{"formula": "KPF6(11-20) surface", "sg": "R-3, no. 148", "case": "3.7 Å film", "xc": "HSE12s", "calculated band gap [eV]": 10.09}
{"formula": "AuIn2(311) surface", "sg": "Fm-3m, no. 225", "case": "7.9 Å film", "xc": "DFT-PBEsol", "calculated band gap [eV]": 0.00, "lab value": "bulk AuIn2 (Fm-3m): band gap 0 eV (a metal, no gap)"}